At the r2SCAN+rVV10 level, AlBAs2 (No. 38) shows a V/N of 18.2 Å^3/atom.
At the GFN1-xTB (tight binding) level, In5P2As2Sb (No. 160) shows a V/N of 28.5 Å^3/atom.
According to r2SCAN+D3(BJ), Sb (No. 221) has a V/N of 28.8 Å^3/atom. In experiments on Sb (Pm-3m), the volume is 31.55 Å³/atom (diffraction).
According to MACE-MPA-0 (machine-learned potential), Pb2HfTiO6 (No. 87) has a V/N of 13.4 Å^3/atom.
At the PBE+D3(BJ) level, InTe (C2/m) shows a V/N of 30.2 Å^3/atom. Experiment gives InTe (Fm-3m) a volume of 29.22 Å³/atom (diffraction).
According to PW91, Hf4CN2 (Cmme) (at 5 GPa) has a V/N of 13.5 Å^3/atom.
According to GGA-PBE, Ga3AlO6 (No. 8) (biaxially strained by -1.6% in the (100) plane) has a V/N of 10.6 Å^3/atom.
According to LDA, In2NSb (No. 115) has a V/N of 22.9 Å^3/atom.
According to GGA-PBE, YAl6InN8 (No. 12) (at 12 GPa) has a V/N of 9.6 Å^3/atom.
At the PBE+U level, EuCdZn10 (No. 141) shows a V/N of 17.1 Å^3/atom.
At the vdW-DF2 level, tetragonal CsPbI3 (biaxially strained by -3% in the (001) plane) shows a V/N of 50.2 Å^3/atom. Measurements on unstrained CsPbI3 (Pnma) find a volume of 47.46 Å³/atom (295 K, diffraction).
According to PW91, ScGaAl2N4 (No. 156) has a V/N of 11.9 Å^3/atom.
At the SevenNet-0 (machine-learned potential) level, 2H-SiC (P63mc) (at 10 GPa) shows a V/N of 10.1 Å^3/atom. As measured, SiC (P63mc) at ambient pressure has a volume of 10.34 Å³/atom (diffraction).
At the GGA-PBEsol level, AgHgAsS3 (No. 9) shows a V/N of 21.5 Å^3/atom. When it is measured, the volume is 21.86 Å³/atom (diffraction).
At the GGA-PBE level, TaVO5 (No. 107) (at 16 GPa) shows a V/N of 15.2 Å^3/atom. Experimentally, TaVO5 (Pnma) at ambient pressure has a volume of 16.19 Å³/atom (diffraction).
According to r²SCAN, 2H-ScCuO2 (P63/mmc) (+2.4% biaxial strain in the (10-10) plane) has a V/N of 13.1 Å^3/atom. In experiments on unstrained ScCuO2 (P63/mmc), the volume is 12.79 Å³/atom (300 K, diffraction).
According to GGA-PBE, Bi3Sb5 (Cm) has a V/N of 33.9 Å^3/atom.
According to GGA-PBEsol, Mn3GaN (Pm-3m) (+1.6% biaxial strain in the (001) plane) has a V/N of 10.6 Å^3/atom. In the lab, unstrained Mn3GaN (Pm-3m) shows a volume of 11.85 Å³/atom (diffraction).
At the CHGNet 0.3.0 (machine-learned potential) level, TaRuS4 (No. 14) (at 5 GPa) shows a V/N of 16.3 Å^3/atom.
At the MACE-MPA-0 (machine-learned potential) level, Ca2Zn3O5 (No. 71) (at 8 GPa) shows a V/N of 11.5 Å^3/atom.
At the GGA-PBEsol level, In2GaYN4 (Pm) (-1% uniaxial strain along [001]) shows a V/N of 14.8 Å^3/atom.
At the PET-OMAD-S (machine-learned potential) level, Ag2Cd (No. 139) (biaxially strained by +1.5% in the (001) plane) shows a V/N of 17.7 Å^3/atom.
At the r²SCAN level, Cs3CoBr5 (No. 140) shows a V/N of 39.5 Å^3/atom. In the lab, it shows a volume of 37.39 Å³/atom (diffraction).
At the LDA level, O1-NiO2 (biaxially strained by -1.5% in the (0001) plane) shows a V/N of 8.9 Å^3/atom.
At the GGA-PBEsol level, Ba3SrSi8 (R32) (+1.6% biaxial strain in the (11-20) plane) shows a V/N of 24.7 Å^3/atom.
At the GGA-PBEsol level, CdHgS2 (P3m1) shows a V/N of 25.1 Å^3/atom.
At the optB88-vdW level, YSc2InN4 (No. 119) (biaxially strained by -0.75% in the (001) plane) shows a V/N of 12.7 Å^3/atom.
According to PET-MAD-S 1.6 (machine-learned potential), Pb5SSe2Te2 (No. 44) has a V/N of 31.3 Å^3/atom.
According to GFN1-xTB (tight binding), GaB5N4P2 (Amm2) (at 1 GPa) has a V/N of 12.1 Å^3/atom.
At the GGA-PBE level, Pb2GeSiO8 (No. 12) shows a V/N of 11.6 Å^3/atom.
According to MACE-MPA-0 (machine-learned potential), Li2CuMn3O8 (R3m) has a V/N of 10.3 Å^3/atom.
According to PET-MAD-S 1.6 (machine-learned potential), LaAlO3 (No. 140) (uniaxial [001] strain of +2%) has a V/N of 10.9 Å^3/atom. Experiment gives unstrained LaAlO3 (Pm-3m) a volume of 11.11 Å³/atom (diffraction).